Computed values

1. layered double perovskite BaYCo₂O₆: DFT (r2SCAN) E$_f$ -2.17 eV atom⁻¹
2. AuAgF$_4$ in I4/mcm: rev-vdW-DF2 E$_f$ -1.15 eV atom⁻¹
3. InAuCl$_4$ in C2/c: DFT (r2SCAN) E$_f$ -1.01 eV atom⁻¹
4. AlCs$_2$Cl$_5$ in C2/m: r²SCAN+rVV10 E$_f$ -2.09 eV atom⁻¹
5. V$_7$K$_4$SbO$_{20}$ in Pc: r²SCAN+U E$_f$ -2.37 eV atom⁻¹
6. tetragonal GeS2 in I-42d: r²SCAN+rVV10 E$_f$ -0.40 eV atom⁻¹; vs experimental value: GeS2 (phase not stated): formation enthalpy -125.4 kJ/mol (298 K)
7. MnGeO$_3$ ilmenite: r²SCAN+U+rVV10 E$_f$ -2.00 eV atom⁻¹
8. OsMo$_6$As in Pm-3: DFT-PBE E$_f$ -0.02 eV atom⁻¹
9. YNaF$_4$ in P3: DFT-PBE E$_f$ -3.68 eV atom⁻¹; vs experimental value: YNaF4 (alloy, P-6): formation enthalpy -2311 kJ/mol (298 K, oxide melt solution calorimetry)
10. CoF$_3$ in P4/mbm: r²SCAN+U E$_f$ -2.11 eV atom⁻¹; vs experimental value: CoF3 (R-3c): formation enthalpy -790 kJ/mol (298 K)
11. Tl3InCl6 in Fm-3m: r²SCAN+rVV10 E$_f$ -1.25 eV atom⁻¹
12. BaTe$_2$ in C2/c: DFT (r2SCAN) E$_f$ -1.41 eV atom⁻¹
13. CrAl$_2$HgCl$_8$ in P-4: r²SCAN+U E$_f$ -1.45 eV atom⁻¹
14. In$_6$PtGe$_2$O$_9$ in Fm-3m: DFT (r2SCAN) E$_f$ -1.63 eV atom⁻¹
15. BiSc$_2$ in I4/mmm: DFT (r2SCAN) E$_f$ -0.48 eV atom⁻¹
16. Cu$_3$TlS$_2$ in P-42m: hybrid DFT (HSE06) E$_f$ -0.27 eV atom⁻¹; vs experimental value: Cu3TlS2 (C2/m): formation enthalpy -145.8 kJ/mol (298 K, EMF)
17. LiCa4B3N6 in Im-3m: DFT-PBE E$_f$ -1.15 eV atom⁻¹
18. NiPr$_2$BaO$_5$ in Immm: DFT (r2SCAN) E$_f$ -2.88 eV atom⁻¹
19. Cr$_2$BaH$_4$O in I4mm: DFT (r2SCAN) E$_f$ -0.60 eV atom⁻¹
20. InTlBa$_2$ in Fm-3m: DFT (r2SCAN) E$_f$ -0.52 eV atom⁻¹
21. LuMgGa in P-62m: DFT (r2SCAN) E$_f$ -0.51 eV atom⁻¹
22. Mo$_6$CdS$_8$ in P-1: DFT (r2SCAN) E$_f$ -0.76 eV atom⁻¹
23. NaMn2F6 in Fdd2: r²SCAN+U E$_f$ -2.82 eV atom⁻¹
24. WTa$_2$CuS$_6$ in P6$_3$22: DFT-PBE E$_f$ -0.88 eV atom⁻¹